First-principles data

RbLi2AsBr6 in R-3 | optB88-vdW | elastic stiffness c13: 9.62 GPa | elastic stiffness c33: 22.24 GPa | elastic stiffness c44: 6.22 GPa | Poisson's ratio from the Hill-averaged bulk and shear moduli: 0.288 | speed of sound (longitudinal, polycrystalline): 2.855 km/s | isotropic aggregate VS: 1.556 km/s
chalcopyrite silver gallium telluride | PBEsol+D3(BJ) (remark: without LO-TO splitting) | top zone-centre optical mode: 221 cm-1
LaLiMgPd₂ in I4̄m2, +0.8% uniaxial strain along [100] | vdW-DF-cx | DOS near EF (about ±0.2 eV): 0.482 states/eV per atom | strain energy per atom: 0.217 meV/atom | uniaxial stress (tension positive): 0.464 GPa
TiCu2 in P6/mmm | SevenNet-l3i5 (machine-learned potential) | enthalpy of formation: -0.12 eV per atom
B20 nickel monosilicide in P2₁3, +2.4% uniaxial strain along [111], other dimensions held | r2SCAN meta-GGA | frequency of the lowest Γ-point optical mode (negative values denote imaginary frequencies): 113.0 cm-1
orthorhombic copper germanate in Pmma, -0.5% biaxial strain in the (001) plane | HSE06+D3(BJ) (remark: not the ground state) | average volume per atom: 11.7 Å³ per atom; vs observed: unstrained CuGeO3 (Pmma): volume = 11.95 Å³/atom (diffraction)
CaCu in Cmcm | HSE06 hybrid DFT (remark: without LO-TO splitting) | top zone-centre optical mode: 191 cm-1
SiGe in P-3m1 | GW (G₀W₀@HSE06) | theoretical band-gap energy: 0.94 eV; vs observed: Si0.5Ge0.5 (alloy, amorphous): optical gap = 1.43 eV (film, hydrogenated a-Si,Ge:H, about 50 at.% Ge, magnetron sputtered, Tauc plot)
MgO₃Sb in R3̄, on the lattice of MgBiO3 | GGA-PBEsol (remark: without LO-TO splitting) | top zone-centre optical mode: 544 cm-1
FInMoO₄ in C2/m | GGA-PBEsol (remark: without LO-TO splitting) | top zone-centre optical mode: 976 cm-1
YBr₃ (yttrium bromide) in C2/m | r2SCAN+rVV10 | average volume per atom: 34.4 Å³ per atom
Pb₃S₅Sn₂ in Immm | GGA-PBEsol (remark: without LO-TO splitting) | top zone-centre optical mode: 228 cm-1